formula, space group, system, method, result, measured
Lu6AsS4, No. 63, -, r²SCAN, elastic Debye temperature 273.4 K, -
TaS2, R-3m, at 1 GPa, rev-vdW-DF2, volume 19 Å³ per atom, TaS2 (Fmm2) at ambient pressure: volume 35.06 Å³/atom (diffraction)
MgGa2SnO6, P-3m1, -, HSE06+D3, lattice constant a 3.129 Å; lattice constant c 13.88 Å; density 5.340 g/cm³; mean distance to the nearest neighbour 1.920 Å, -
FeO2I, No. 12, -, r²SCAN, volume 14 Å³ per atom, -